{"formula": "galena (PbS)", "case": "+4.5% uniaxial strain along [110]", "xc": "PW91", "average volume per atom [Å³/atom]": 27.4, "experiment": "unstrained PbS (Fm-3m): volume 25.86 Å³/atom (120 K, diffraction)"}
{"formula": "TlFeO3", "sg": "R-3c", "case": "-3% biaxial strain in the (10-10) plane, other dimensions held", "xc": "GGA-PBE", "remark": "doubtful", "strain energy [meV atom⁻¹]": 22.32}